Calculated properties

According to HISS, NaAgZnSiTe4 (I-4) has a theoretical smallest direct gap of 2.574 eV.
According to PET-OMAD-S (machine-learned potential), ordered Mg0.5Hg0.5S (#156) (remark: without LO-TO splitting) has a top optical phonon of 347 cm-1.
According to HSE06 hybrid DFT, NaBaAgGeSe4 (#82) has a theoretical band gap of 2.0 eV.
According to GGA-PBEsol, ScTe (P4/nmm) has a volume of 24 Å³/atom. In the lab, ScTe (P63/mmc) shows a volume of 24.71 Å³/atom (293 K, diffraction).